Computed values

hexagonal InGaO3 (P63/mmc) was studied in DFT-PBEsol, where its electron effective mass equals 0.19 m₀.

CsInSeTe (Fmmm, No. 69) was studied in HSE06@PBE, where its calculated E_g (direct) equals 2.212 eV.

A sheet of ZnAl2S4 was studied in MS2, where its density of states within about 0.2 eV of the Fermi energy equals 0.168 states/eV per atom.

ZrSiS (zirconium silicon sulfide) (P4/nmm, No. 129) was studied in DFT (LDA) (remark: doubtful: it includes the strain energy of another functional's geometry), where its formation energy per atom equals -1.41 eV atom⁻¹.

TiGe3C4 (P3m1, No. 156) was studied in WC, where its electron effective mass equals 0.47 m₀.

Within PET-OMat-S (machine-learned potential), ZrRu3C (Pm-3m, No. 221) (at p = 2 GPa) is found to have an average volume per atom of 13.6 Å^3/atom.

rock-salt vanadium carbide (Fm-3m, No. 225) was studied in DFT-r2SCAN (remark: without LO-TO splitting), where its highest Γ-point phonon frequency equals 535 cm^-1.

Within SevenNet-0 (machine-learned potential), NiAs-type manganese antimonide (P63/mmc, No. 194) (-1% (0001) biaxial strain) is found to have an average volume per atom of 20.0 Å^3/atom. As measured, unstrained MnSb (P63/mmc) has a volume of 21.42 Å³/atom (diffraction).

Within PET-OMat-S (machine-learned potential), hexagonal Na3Bi (P63/mmc) is found to have an average volume per atom of 30.3 Å^3/atom.

Within DFT-r2SCAN, In2AlAs2Sb (P3m1) (at 3 GPa) is found to have a cell parameter a of 4.247 Å, a c-axis lattice parameter of 10.51 Å, a mass density of 5.345 g cm⁻³, a mean NN distance of 2.579 Å, a d_min(In–first shell) of 2.586 Å and a largest In–ligand distance in the first coordination shell of 2.706 Å.

LiPt2Sn (P63/mmc, No. 194) (-0.75% (0001) biaxial strain) was studied in DFT-r2SCAN, where its energy relative to the unstrained structure equals 1.932 meV/atom and its mean in-plane stress (negative in compression) equals -1.678 GPa.

SnTa4C3Ge2 (P3m1, No. 156) was studied in DFT-PBEsol, where its density of states within about 0.2 eV of the Fermi energy equals 0.500 states/eV per atom.